Tb3FeGaS7 (P63): theory against experiment

Lattice constant c
- calculated, PBE: 6.149 Å
- experiment: 6.102 Å (173 K, X-ray diffraction)
- experiment: 6.09 Å (powder XRD)

Lattice constant a
- calculated, PBE: 9.646 Å
- experiment: 9.641 Å (173 K, diffraction)
- experiment: 9.633 Å (powder XRD)

Volume
- calculated, r2SCAN: 20.62 Å³/atom
- calculated, PBE: 20.64 Å³/atom
- experiment: 20.47 Å³/atom (173 K, diffraction)